crystal; space group; theory; result; experimental value
Sc-Mg-Ir-Al compound Sc2MgIr4Al; P4/mmm; DFT-r2SCAN; volume per atom 15.3 Å³/atom; -
Co2Ti3Sb(PO4)6; P1; r2SCAN+U; "rigidity modulus 46.0 GPa; modulus of elasticity in tension 121 GPa; Poisson's ratio 0.32; mass per unit volume 3.55 g cm⁻³; incompressibility K 108 GPa; elastic anisotropy index Aᵁ 0.54"; -
Y-Pt-Ga compound Y11Pt4Ga9; Cmmm; DFT-r2SCAN; "unscreened plasma frequency 2.99 eV; Fermi velocity v_F (rms) 3.78 ×10⁵ m/s; λ × ρ_0 24.1 ×10⁻¹⁶ Ω m²; smallest intraband plasma frequency 2.12 eV; max. plasma freq. 4.22 eV; product of resistivity and electron mean free path along the most favourable axis 12.8 ×10⁻¹⁶ Ω m²"; -
Mn-Ru-Rh compound Mn6RuRh; P4/mmm; r2SCAN+SOC; "MAE density 1.05 MJ/m³; magnetocrystalline energy 0.12 meV per magnetic atom; magnetic anisotropy field H_K 3.1 T; magnetic hardness parameter κ 1.33; theoretical limit of the magnetic energy product (BH)_max 148 kJ/m³; spin part of the magnetisation 0.86 T"; -
YPtGe2; Immm; DFT-r2SCAN; "4d orbital population per Y atom (occupied states) 2.1; occupied Y 4d band centre relative to E_F -3.04 eV; 5d orbital population per Pt atom (occupied states) 8.9; occupied Pt 5d band centre relative to E_F -4.44 eV; 4s orbital population per Ge atom (occupied states) 1.4; occupied Ge 4s band centre relative to E_F -9.27 eV"; -
Ti-Nb-Co compound Ti2NbCo3; Imma; DFT-r2SCAN; volume per atom 13.8 Å³/atom; -
thallium indium telluride Tl9InTe6; I4/m; r2SCAN+rVV10; E_f -0.37 eV per atom; -
Sc-Ir-Pt compound Sc4Ir2Pt; R-3m; DFT-r2SCAN; "real part of the dielectric constant at a wavelength of 633 nm -0.19; dielectric loss factor ε″ at 633 nm wavelength 28"; -
cobalt chromium oxide Co3CrO8; Cc; r2SCAN+U; "ratio of bulk to shear moduli (K/G) 2.09; longitudinal sound velocity v_L 7.17 km s⁻¹; transverse elastic wave velocity v_t 3.88 km s⁻¹; Debye velocity 4.33 km s⁻¹; T_D 605 K; minimum phonon thermal conductivity 1.8 W m⁻¹ K⁻¹"; -
CaIn4Ga2; P4/nbm; DFT-r2SCAN; "σ_abs/V for a small spherical nanoparticle in water at λ = 400–700 nm 8.7 μm²/μm³; σ_abs/V for a small spherical nanoparticle in water at λ = 700–1350 nm 3.3 μm²/μm³"; -
Y-Ni-Pb compound Y12Ni6Pb; Im-3; DFT-r2SCAN; D(E_F) with spin-orbit interaction 0.84 per eV per atom; -
Nb4InC2S; P-6m2; DFT-r2SCAN; "2p orbital population per C atom (occupied states) 3.2; occupied C 2p band centre relative to E_F -4.88 eV; 3p orbital population per S atom (occupied states) 4.5; occupied S 3p band centre relative to E_F -5.90 eV"; -
scandium gold nitride Sc2AuN; Cmcm; DFT-r2SCAN; "imaginary part of the interband dielectric function at 3 eV 8.0; imaginary part of the interband dielectric function at 5 eV 8.2"; -
ordered Cs1.5K0.5RuO4; P-3m1; r2SCAN shifted to the HSE06 gap; "calculated absorption threshold measured from the band-gap energy 0.01 eV; direct-transition absorption onset at α = 10 × 10⁴ cm⁻¹ 3.55 eV; absorption coefficient at 589 nm from direct transitions 0.00 per μm; ideal PCE at 0.5 μm absorber thickness (direct transitions only) 5.6 %"; -
yttrium cobalt silicide Y2Co3Si; P63/mmc; DFT-r2SCAN; paramagnetic Curie temperature θ_p 1190 K; -
Sc2Ru4Ga3; C2/m; DFT-r2SCAN; "imaginary part of the interband dielectric function at 3 eV 15; imaginary part of the interband dielectric function at 5 eV 12"; -
NH4CN7; P21; r2SCAN+rVV10; E(VB) − E(VB−1) 0.00 eV; -
yttrium americium tantalum oxide YAm2TaO6; P21/c; r2SCAN shifted to the HSE06 gap; "calculated absorption threshold measured from the band-gap energy 0.13 eV; direct-transition absorption onset at α = 10 × 10⁴ cm⁻¹ 1.95 eV; absorption coefficient at 589 nm from direct transitions 19 per μm; ideal PCE at 0.5 μm absorber thickness (direct transitions only) 25.4 %"; -
strontium lanthanum gallium oxide Sr2LaGaO5; Fmmm; DFT-r2SCAN; "elastic stiffness C44 65.8 GPa; elastic stiffness C55 70.2 GPa; elastic stiffness C66 57.3 GPa"; -
silver zinc oxide Ag2ZnO2; P43212; r2SCAN shifted to the HSE06 gap; "ordinary index n_o at 589 nm (E ⊥ c) 2.74; n_c(589 nm) 2.71"; -
cesium manganese tin chloride Cs4Mn3SnCl12; Im-3m; r2SCAN+U+rVV10; "Mn–Cl nearest-neighbor distance 2.46 angstrom; Sn–Cl nearest-neighbor distance 2.74 angstrom; Cs–Cl nearest-neighbor distance 3.68 angstrom"; -
Fe-Cu-Zn compound FeCuZn4; Cmmm; DFT-r2SCAN; "resistivity–mean free path product along the worst axis 12.1 ×10⁻¹⁶ Ω m²; spin polarization of the current 66 %"; -
K2UO4 (potassium uranate); Pbam; DFT-r2SCAN; volume per atom 17.4 Å³/atom; K2UO4 (I4/mmm): volume = 17.62 Å³/atom (diffraction)
iron chromium fluoride FeCrF6; R-3; r2SCAN+U; "avg. Bader vol. (Fe) 7.2 Å3; avg. Bader vol. (Cr) 7.4 Å3; avg. Bader vol. (F) 13.6 Å3"; -